DFT results

Calculations on tetragonal PbCdN2 [I-42d] with r2SCAN-L yield an average volume per atom of 17.3 A^3/atom.
With OFR2, we obtain for SrYAl4 [F-43m] (+1% biaxial strain in the (110) plane) a density of states within about 0.2 eV of the Fermi energy of 0.570 states/eV per atom, an E_strain of 1.635 meV per atom and a mean biaxial stress (tension positive) of 1.405 GPa.
Calculations on trigonal MoHfSi2C4 [P3m1] (-2% biaxial strain in the (0001) plane) with SevenNet-l3i5 (machine-learned potential) (remark: without LO-TO splitting) yield an ω_max(Γ) of 797 1/cm.
Calculations on orthorhombic Rb4HI2Cl [Cmmm] with DFT (PBEsol) yield an ε∞ (isotropic average) of 2.675 and an isotropically averaged refractive index n(λ → ∞) of 1.636.
Calculations on trigonal InKO2 [P-3m1] with SevenNet-0 (machine-learned potential) yield a G_VRH of 37.43 GPa, a VRH-averaged elastic modulus E of 97.82 GPa, a c11 of 170.6 GPa, a c12 of 68.33 GPa, a c13 of 27.18 GPa and a c33 of 175.2 GPa.
Calculations on rhombohedral PbSrNa2I6 [R3] with MACE-MPA-0 (machine-learned potential) yield a G_VRH of 5.84 GPa, a VRH-averaged elastic modulus E of 15.48 GPa, a c11 of 21.21 GPa, a c12 of 10.93 GPa, a c13 of 11.53 GPa and a c33 of 22.66 GPa.
Calculations on monoclinic Ca4H6BrCl [C2/m] (+1.5% biaxial strain in the (010) plane, other dimensions held) with DFT (r2SCAN) yield a mean NN distance of 2.422 Å, a shortest Ca nearest-neighbour distance of 2.243 Å and a d_max from Ca to its first coordination shell of 2.717 Å.
With DFT (PBEsol), we obtain for Mg2AlGa3O8 [R-3m] (remark: without LO-TO splitting) an ω_max(Γ) of 692 1/cm.
With DFT (PBEsol), we obtain for monoclinic Al2Mo3Ti2Ta [C2] a compression modulus of 184 GPa.
With DFT (PBEsol), we obtain for rhombohedral Al3MoY2 [R-3m] a c33 of 192.9 GPa, a c44 of 68.34 GPa, an intraband plasma frequency ωp (isotropic average) of 3.193 eV, an intraband plasma frequency ωp (E ∥ ab) of 3.122 eV, a free-carrier plasma energy in the c direction of 3.332 eV and a direction-averaged resistivity scaling figure of merit (ρ0λ) of 17.31 10⁻¹⁶ Ω m².
Calculations on rhombohedral ZnLiPdCa [R3m] with hybrid DFT (HSE06) yield a calculated bandgap of 0.00 eV.
In experiments on LaInO3 (Pnma), the volume is 13.97 Å³/atom (295 K, diffraction). Calculations on orthorhombic perovskite lanthanum indium oxide with DFT (PBEsol) yield an average volume per atom of 13.9 A^3/atom.